First-principles data

- RbKAg2Te2 in P-3m1: HSE06 hybrid DFT ΔHf -0.78 eV atom⁻¹
- rock-salt SrO in Fm-3m, +3% biaxial strain parallel to (110), zero out-of-plane strain: HSE06 hybrid DFT electron band mass 0.52 m_e [lab value: unstrained SrO (Fm-3m): electron mass 0.77 m_e (polaron, Hall mobility)]
- YPt2Pb in P63/mmc: optB88-vdW density of states within about 0.2 eV of the Fermi energy 0.508 states/eV per atom
- MgSn2PbTe4 in P2/m, cell parameters taken from MgSn2CdTe4: DFT (PBEsol) G_Hill 28.10 GPa, modulus of elasticity (Hill average) 72.78 GPa, Hill-averaged Poisson ratio 0.295, polycrystalline longitudinal elastic wave velocity vl 3.708 km s⁻¹, S-wave velocity of the polycrystalline material 2.000 km s⁻¹, θD from the mean sound velocity 216.5 K
- AgZn2AlTe4 in I-42m: vdW-DF-cx (remark: doubtful: it includes the strain energy of another functional's geometry) ΔHf -0.32 eV atom⁻¹
- stannite Cu2CdGeSe4 in I-42m, [110] axis strained uniaxially by +1.2%: MACE-MPA-0 (machine-learned potential) E_strain 0.638 meV atom⁻¹, uniaxial stress σ (positive in tension) 0.711 GPa
- BiAs2Te3 in P-3m1: rev-vdW-DF2 ΔHf -0.06 eV atom⁻¹
- Zr4TiC4 in I4/m: DFT (PBEsol) (remark: without LO-TO splitting) highest phonon wavenumber at q = 0 (without LO–TO splitting) 657 cm^-1
- Co in Pm-3n: rSCAN computed band-gap energy 0.00 eV [lab value: Co (phase not stated): band gap 0 eV (a metal, no gap)]
- Ga2S3 in I41md, ε = +2% along [001], all other strain components zero: HSE06 hybrid DFT mean nearest-neighbour (NN) spacing 2.252 Å, distance from sulfur to the closest atom in its first coordination shell 2.218 Å, longest S–neighbour distance in the first coordination sphere 2.348 Å
- MgIn7La4Pt2Li2 in P1, -1% biaxial strain in the (001) plane: DFT (PBEsol) computed band-gap energy 0.00 eV
- TiVGe in I4/mmm: MACE-MPA-0 (machine-learned potential) B0 151 GPa
- Zr3NbIn2C2 in P3m1: DFT-LDA (remark: doubtful: it includes the strain energy of another functional's geometry) ΔHf -0.73 eV atom⁻¹
- InSeBr in P21/m: PET-OMat-S+D3(BJ) (machine-learned potential) (remark: without LO-TO splitting) highest phonon wavenumber at q = 0 (without LO–TO splitting) 216 cm^-1
- beta-MoGe2: TASK density of states within about 0.2 eV of the Fermi energy 0.122 states/eV per atom
- NpIn3 in Pm-3m: DFT-LDA θD from the mean sound velocity 254.1 K
- CCl2F2 in Fdd2: DD-r²SCANH computed band-gap energy 10.23 eV
- Ru2NiCuAl2 in P4mm, +1% uniaxial strain along [100], other dimensions held: DFT (PBEsol) density of states within about 0.4 eV of the Fermi energy 0.861 states/eV per atom, E_strain 0.994 meV atom⁻¹, uniaxial stress σ (positive in tension) 2.611 GPa
- NbAlF3 in Pm-3m: DFT-LDA average volume per atom 14.5 Å³ per atom
- NaClF6 in R-3m: SevenNet-0 (machine-learned potential) (remark: without LO-TO splitting) highest phonon wavenumber at q = 0 (without LO–TO splitting) 542 cm^-1
- VO2 in C2/m, cell parameters taken from MnO2: HISS net spin moment 0.33 Bohr magnetons per atom
- ZnAl4As4S in R3m, (0001) plane strained biaxially by -2.4%: HSE06 hybrid DFT computed direct gap Eg,dir 2.252 eV, hole effective mass (harmonic mean over directions) 0.333 m_e, E_strain 13.82 meV atom⁻¹, mean biaxial stress (tension positive) -4.248 GPa
- Cu2Sb-type MnAlGe, [100] axis strained uniaxially by -0.5%: HSE06 hybrid DFT density of states within about 0.2 eV of the Fermi energy 0.263 states/eV per atom, spin polarisation near the Fermi level -13.42 %, largest local spin magnetic moment μ_spin 3.836 μ_B [lab value: unstrained MnAlGe (P4/nmm): ordered moment 1.4 μB (powder, for Mn, neutron diffraction)]
- TaMn2P2 in I4/mmm: DFT (PBEsol) density of states within about 0.2 eV of the Fermi energy 0.926 states/eV per atom